Crystal; Space group; Method; Result; expt.
HfZr3CN3; P4mm; PET-OMat-S (machine-learned potential); "C44 123.3 GPa; Hill-averaged Poisson ratio 0.240; aggregate compressional wave velocity VP 7.077 km s⁻¹; speed of sound (shear waves, polycrystal) 4.137 km s⁻¹; elastic-constant Debye temperature TD 592.4 K"; -
LN-type zinc metastannate; -; SevenNet-l3i5+D3(BJ) (machine-learned potential); "C44 65.91 GPa; Hill-averaged Poisson ratio 0.318; aggregate compressional wave velocity VP 6.296 km s⁻¹; speed of sound (shear waves, polycrystal) 3.253 km s⁻¹; elastic-constant Debye temperature TD 480.1 K"; -
SrMoNiP2; I-4m2; PET-OMat-S (machine-learned potential); "C44 29.36 GPa; Hill-averaged Poisson ratio 0.302; aggregate compressional wave velocity VP 4.878 km s⁻¹; speed of sound (shear waves, polycrystal) 2.596 km s⁻¹; elastic-constant Debye temperature TD 326.5 K"; -
Mg3La4Ge; P4/mmm; PET-MAD-S 1.6 (machine-learned potential); "C44 20.80 GPa; Hill-averaged Poisson ratio 0.301; aggregate compressional wave velocity VP 3.711 km s⁻¹; speed of sound (shear waves, polycrystal) 1.980 km s⁻¹; elastic-constant Debye temperature TD 211.3 K"; -
Y2CuAs2; P63/mmc; GGA-PBEsol; "C44 72.73 GPa; Hill-averaged Poisson ratio 0.242; aggregate compressional wave velocity VP 5.258 km s⁻¹; speed of sound (shear waves, polycrystal) 3.065 km s⁻¹; elastic-constant Debye temperature TD 371.1 K"; -
TiRhGe; P63/mmc; PET-OMAD-S (machine-learned potential); "C44 19.57 GPa; Hill-averaged Poisson ratio 0.385; aggregate compressional wave velocity VP 5.218 km s⁻¹; speed of sound (shear waves, polycrystal) 2.255 km s⁻¹; elastic-constant Debye temperature TD 312.4 K"; -
Ba4SnS5; I4/m; PET-OMat-S (machine-learned potential); "C44 17.42 GPa; highest Gamma-point phonon wavenumber of the calculated cell 205.0 cm⁻¹; Hill-averaged Poisson ratio 0.257; aggregate compressional wave velocity VP 4.161 km s⁻¹; speed of sound (shear waves, polycrystal) 2.378 km s⁻¹; elastic-constant Debye temperature TD 247.8 K"; -
LaPd4In2; I4/mmm; MACE-MPA-0 (machine-learned potential); "C44 28.89 GPa; Hill-averaged Poisson ratio 0.345; aggregate compressional wave velocity VP 3.860 km s⁻¹; speed of sound (shear waves, polycrystal) 1.876 km s⁻¹; elastic-constant Debye temperature TD 231.5 K"; -
Cu2ZnHfS4; P-42m; GGA-PBEsol; "C44 23.67 GPa; Hill-averaged Poisson ratio 0.389; aggregate compressional wave velocity VP 4.567 km s⁻¹; speed of sound (shear waves, polycrystal) 1.946 km s⁻¹; elastic-constant Debye temperature TD 244.5 K"; -
SrTiNiAs2; I-4m2; HSE; "C44 22.21 GPa; Hill-averaged Poisson ratio 0.317; aggregate compressional wave velocity VP 4.411 km s⁻¹; speed of sound (shear waves, polycrystal) 2.282 km s⁻¹; elastic-constant Debye temperature TD 279.1 K"; -
Fe2PdNi; I4/mmm; EAM (force field); "C44 75.54 GPa; Hill-averaged Poisson ratio 0.364"; -
LaCuGa3; Fmm2; MACE-MPA-0 (machine-learned potential); "C44 58.59 GPa; Hill-averaged Poisson ratio 0.245; aggregate compressional wave velocity VP 4.296 km s⁻¹; speed of sound (shear waves, polycrystal) 2.496 km s⁻¹; elastic-constant Debye temperature TD 305.8 K"; LaCuGa3 (I4mm): Debye temperature 328 K (powder, calorimetric, heat capacity)
HfWN; P3m1; PET-OMat-S (machine-learned potential); "C44 102.3 GPa; Hill-averaged Poisson ratio 0.302; aggregate compressional wave velocity VP 4.988 km s⁻¹; speed of sound (shear waves, polycrystal) 2.659 km s⁻¹; elastic-constant Debye temperature TD 369.2 K"; -
Zr2VMnGe2; P-4m2; PET-OMat-S (machine-learned potential); "C44 79.61 GPa; Hill-averaged Poisson ratio 0.302"; -
scandium oxyorthosilicate (Sc2SiO5); I41/amd; rigid-ion Morse (force field); "C44 110.5 GPa; Hill-averaged Poisson ratio 0.269; aggregate compressional wave velocity VP 9.881 km s⁻¹; speed of sound (shear waves, polycrystal) 5.552 km s⁻¹; elastic-constant Debye temperature TD 795.7 K"; -
TaFeGe; P63mc; PET-OMat-S (machine-learned potential); "C44 67.57 GPa; Hill-averaged Poisson ratio 0.316; aggregate compressional wave velocity VP 4.680 km s⁻¹; speed of sound (shear waves, polycrystal) 2.430 km s⁻¹; elastic-constant Debye temperature TD 330.1 K"; -
NiCu4Ag2Zn; P4/mmm; MACE-MPA-0 (machine-learned potential); "C44 69.42 GPa; highest Gamma-point phonon wavenumber of the calculated cell 208.5 cm⁻¹; mixing energy relative to NiCu6Zn and NiAg6Zn in the P4/mmm structure 60.81 meV per atom; Hill-averaged Poisson ratio 0.343; aggregate compressional wave velocity VP 4.310 km s⁻¹; speed of sound (shear waves, polycrystal) 2.107 km s⁻¹"; -
La2Pd4InAl; P-3m1; PET-OMat-S (machine-learned potential); "C44 25.83 GPa; Hill-averaged Poisson ratio 0.343; aggregate compressional wave velocity VP 3.823 km s⁻¹; speed of sound (shear waves, polycrystal) 1.868 km s⁻¹; elastic-constant Debye temperature TD 223.6 K"; -
Ca4Mg3; R-3; PET-MAD-S 1.6 (machine-learned potential); "C44 10.52 GPa; Hill-averaged Poisson ratio 0.291; aggregate compressional wave velocity VP 4.758 km s⁻¹; speed of sound (shear waves, polycrystal) 2.582 km s⁻¹; elastic-constant Debye temperature TD 266.6 K"; -
Sn3Si2; R3m; PET-OMAD-S (machine-learned potential); "C44 21.27 GPa; highest Gamma-point phonon wavenumber of the calculated cell 429.8 cm⁻¹; Hill-averaged Poisson ratio 0.301; calculated Vickers hardness (empirical relation) 3.671 GPa; aggregate compressional wave velocity VP 4.203 km s⁻¹; speed of sound (shear waves, polycrystal) 2.244 km s⁻¹"; -
zinc indium selenide (ZnIn2Se4); P-42m; r²SCAN; "C44 30.73 GPa; Hill-averaged Poisson ratio 0.274; aggregate compressional wave velocity VP 3.608 km s⁻¹; speed of sound (shear waves, polycrystal) 2.012 km s⁻¹; elastic-constant Debye temperature TD 221.6 K"; -
ScAgSe2; P-3m1; GGA-PBEsol; "C44 19.20 GPa; Hill-averaged Poisson ratio 0.350; aggregate compressional wave velocity VP 4.203 km s⁻¹; speed of sound (shear waves, polycrystal) 2.019 km s⁻¹; elastic-constant Debye temperature TD 245.8 K"; -
Cs2PtF4Cl2; I4/mmm; SevenNet-0 (machine-learned potential); "C44 2.91 GPa; Hill-averaged Poisson ratio 0.340; aggregate compressional wave velocity VP 1.979 km s⁻¹; speed of sound (shear waves, polycrystal) 0.974 km s⁻¹; elastic-constant Debye temperature TD 112.5 K"; -
Ti2ZrMoC4; R3m; PET-OMAD-S (machine-learned potential); "C44 186.4 GPa; Hill-averaged Poisson ratio 0.234; aggregate compressional wave velocity VP 8.551 km s⁻¹; speed of sound (shear waves, polycrystal) 5.039 km s⁻¹; elastic-constant Debye temperature TD 756.9 K"; -
Ba2SrMg; P4/mmm; SevenNet-0 (machine-learned potential); "C44 6.57 GPa; Hill-averaged Poisson ratio 0.308; aggregate compressional wave velocity VP 2.633 km s⁻¹; speed of sound (shear waves, polycrystal) 1.386 km s⁻¹; elastic-constant Debye temperature TD 124.7 K"; -
calcium zirconate (CaZrO3); R-3; SevenNet-0 (machine-learned potential); "C44 48.65 GPa; Hill-averaged Poisson ratio 0.308; aggregate compressional wave velocity VP 6.652 km s⁻¹; speed of sound (shear waves, polycrystal) 3.502 km s⁻¹; elastic-constant Debye temperature TD 482.8 K"; -
TaMo2; P4/mmm; SevenNet-0 (machine-learned potential); "C44 21.27 GPa; Hill-averaged Poisson ratio 0.436; aggregate compressional wave velocity VP 4.642 km s⁻¹; speed of sound (shear waves, polycrystal) 1.559 km s⁻¹; elastic-constant Debye temperature TD 206.5 K"; -
ScPd4Au3; I4/mmm; SevenNet-0 (machine-learned potential); "C44 50.04 GPa; Hill-averaged Poisson ratio 0.400; aggregate compressional wave velocity VP 3.765 km s⁻¹; speed of sound (shear waves, polycrystal) 1.535 km s⁻¹; elastic-constant Debye temperature TD 202.2 K"; -
Y4CSn2; I4/mmm; SevenNet-l3i5 (machine-learned potential); "C44 11.57 GPa; Hill-averaged Poisson ratio 0.334; aggregate compressional wave velocity VP 4.221 km s⁻¹; speed of sound (shear waves, polycrystal) 2.106 km s⁻¹; elastic-constant Debye temperature TD 236.4 K"; -
Fe4CoPdNi2; I4mm; PET-OMat-S (machine-learned potential); "C44 106.6 GPa; Hill-averaged Poisson ratio 0.315; aggregate compressional wave velocity VP 5.350 km s⁻¹; speed of sound (shear waves, polycrystal) 2.783 km s⁻¹; elastic-constant Debye temperature TD 406.2 K"; -
CaCu2GeS4; I-42m; PET-OMat-S+D3(BJ) (machine-learned potential); "C44 20.79 GPa; Hill-averaged Poisson ratio 0.384; aggregate compressional wave velocity VP 4.538 km s⁻¹; speed of sound (shear waves, polycrystal) 1.970 km s⁻¹; elastic-constant Debye temperature TD 245.4 K"; -
RbCdSbBr6; P312; r²SCAN; "C44 5.85 GPa; Hill-averaged Poisson ratio 0.332; aggregate compressional wave velocity VP 2.218 km s⁻¹; speed of sound (shear waves, polycrystal) 1.111 km s⁻¹; elastic-constant Debye temperature TD 110.2 K"; -